Computed values

With SevenNet-l3i5 (machine-learned potential), we obtain for Ta2ZnAl (space group I4/mmm) a V/N of 16.4 Å³ per atom.

With DFT (r2SCAN), we obtain for SSeTeZn$_3$ (space group Cm, #8) a V/N of 23.4 Å³ per atom.

Calculations on Cd$_3$Mg$_2$S$_4$Se (space group Imm2, #44) with DFT (r2SCAN) yield a V/N of 24.9 Å³ per atom.

With DFT-LDA, we obtain for Cu$_2$VZn$_3$ (space group P4/mmm, #123) a V/N of 12.2 Å³ per atom.

Calculations on Cu$_4$PdSb (space group F$\bar{4}$3m, #216) (P = 12 GPa) with MACE-MPA-0 (machine-learned potential) yield a V/N of 13.1 Å³ per atom.

With DFT (PBEsol), we obtain for AgGaMn$_2$Se$_4$ (space group I$\bar{4}$2m, #121) (remark: not the ground state) a V/N of 24.2 Å³ per atom.

Calculations on Al$_2$AsP (space group R$\bar{3}$m, #166) (+0.8% isotropic strain within the (0001) plane) with GFN1-xTB (tight binding) yield a V/N of 17.0 Å³ per atom.

With N12, we obtain for SrIrGe3 (space group I4mm) a V/N of 19.6 Å³ per atom.

Calculations on iron(II) sulfide (space group P4/nmm, #129) with r2SCAN+D3(BJ) yield a V/N of 15.7 Å³ per atom. In experiments on it, the volume is 17.03 Å³/atom (298 K, diffraction).

With DFT (PBEsol), we obtain for Ag$_2$AlCu (space group Pmmm, #47) a V/N of 14.9 Å³ per atom.

Calculations on SrPdMg (space group P-6m2) with DFT (PBEsol) yield a V/N of 25.9 Å³ per atom.

With DFT (PBEsol), we obtain for NiPt$_3$Ti (space group Cm, #8) a V/N of 14.1 Å³ per atom.

Calculations on C$_3$Si$_5$Sn$_2$ (space group Imm2, #44) with hybrid DFT (HSE06) yield a V/N of 15.8 Å³ per atom.

With r2SCAN+D3(BJ)-ATM, we obtain for AgCuMgSnTe4 (space group I-4) (+2% uniaxial strain along [001]) a V/N of 31.4 Å³ per atom.

Calculations on BaGa$_2$Ni$_2$ (space group I4/mmm, #139) with DFT (r2SCAN) yield a V/N of 19.4 Å³ per atom.

With DFT (r2SCAN), we obtain for stannite Cu2HgSiTe4 (space group I-42m) a V/N of 28.0 Å³ per atom.

Calculations on ZrMoSi2 (space group P21/m) with hybrid DFT (HSE06) yield a V/N of 15.6 Å³ per atom.

With DFT-LDA, we obtain for Ru5Ge (space group P-3m1) a V/N of 13.5 Å³ per atom.

With rigid-ion Morse (force field), we obtain for MgSnO3 (space group R32) a V/N of 11.4 Å³ per atom.

Calculations on CuPt$_2$Ta (space group Pmmm, #47) with hybrid DFT (HSE06) yield a V/N of 14.9 Å³ per atom.

Calculations on Pt$_2$RhSc (space group P4/mmm, #123) with DFT (r2SCAN) yield a V/N of 15.4 Å³ per atom.

With DFT-LDA, we obtain for Ag$_2$BaF$_8$Ti (space group P2/m, #10) a V/N of 14.4 Å³ per atom.

Calculations on AlInN$_4$Sc$_2$ (space group R3m, #160) with DFT (PBEsol) yield a V/N of 10.8 Å³ per atom.

With MS2, we obtain for rhodium (space group P6$_3$/mmc, #194) a V/N of 13.7 Å³ per atom. In the lab, Rh (Fm-3m) shows a volume of 13.75 Å³/atom (diffraction).